First-principles data

When GeS (Pnma) is measured, the static permittivity is 25.1 (along c). Calculations on orthorhombic GeS in Imm2 with r2SCAN and r2SCAN+rVV10 yield a static dielectric constant of 12.5.
With HSE06 + SOC, we obtain for electron carriers in tetragonal GaTlSe2 in I4/mcm a Seebeck coefficient α for a doping density of 1e+18/cm³ at 600 K of -463 μV K⁻¹, a Seebeck coefficient α for a doping density of 1e+19/cm³ at 600 K of -271 μV K⁻¹ and a Seebeck coefficient α for a doping density of 1e+20/cm³ at 600 K of -114 μV K⁻¹.